DFT results

Compound; Space group; expt.; Functional; Average volume per atom [Å3/atom]
Sn2PtS4Se2; C2/m; -; SevenNet-l3i5+D3(BJ) (machine-learned potential); 21.6
PdAg2O2; Immm; volume = 13.56 Å³/atom (diffraction); PBE; 14.2
AlGaIn3P4As; Cm; -; r²SCAN; 23.9
SnMgO2; Aem2; -; rev-vdW-DF2; 13.3
In3Ti; Imm2; -; PBEsol; 21.1
VNbBi2O8; I-4m2; -; PET-OMat-S (machine-learned potential); 15.5
ZnMg3Ge2Si2N8; P1; -; PBE; 11.4
SnCs4GeICl11; Cm; -; PBEsol; 31.6
FeCoMnNi; P4mm; -; PBE; 11.9
Al6NiRh3RuIr; Fmmm; -; r²SCAN; 13.0
lithium cyanamide; I4/mmm; volume = 11.78 Å³/atom (diffraction); MACE-MPA-0 (machine-learned potential); 11.6
Al2GaP2As; Imm2; -; PBEsol; 21.1
Ag2PAs2Br; Pmn21; -; PET-OMat-S (machine-learned potential); 25.9
HfZrTa2O8; I-4; -; PBEsol; 10.8
B2 AgSc; Pm-3m; volume = 19.86 Å³/atom (diffraction); PBEsol; 19.3
niobium diselenide; P63/mmc; volume = 21.44 Å³/atom (diffraction); PBE+D3(BJ); 20.6
TlCsBr3; Pm-3m; -; LDA; 36.2
Ti2Hf4SiGeO16; Pmmm; -; AM05; 11.0
GeSn2SiO8; P2/m; -; rigid-ion Morse (force field); 10.4
tetragonal tungsten disilicide; I4/mmm; volume = 13.48 Å³/atom (diffraction); PET-OMAD-S (machine-learned potential); 13.4
Cu2NiSn; Cmcm; Cu2NiSn (Fm-3m): volume = 13.26 Å³/atom (diffraction); PBE; 14.0
antifluorite potassium sulphide; -; volume = 33.65 Å³/atom (diffraction); LDA; 31.2
YAlO3; Imma; YAlO3 (P63/mmc): volume = 12.34 Å³/atom (diffraction); PBE; 10.4
CuAu-ordered copper gallium diselenide; -; CuGaSe2 (I-42d): volume = 21.76 Å³/atom (293 K, diffraction); PET-MAD-S 1.6 (machine-learned potential); 21.8
tantala; Cmmm; Ta2O5 (Pmmm): volume = 12.73 Å³/atom (diffraction); PBE; 14.1
Li4RbCsI6; C2/m; -; MACE-MPA-0 (machine-learned potential); 37.6
Sn5Si3Ge2; R3m; -; PBEsol; 27.6
K2SeS2; Cmc21; -; PET-MAD-S 1.6 (machine-learned potential); 28.1
Nb6C5N; P-31m; -; PET-OMAD-S (machine-learned potential); 10.9
Li2TaNbO6; Amm2; -; MACE-MPA-0 (machine-learned potential); 14.7
BaSbBr; Fdd2; -; PET-OMat-S+D3(BJ) (machine-learned potential); 38.2
RbCs4F5; C2/m; -; PET-MAD-S 1.6 (machine-learned potential); 26.2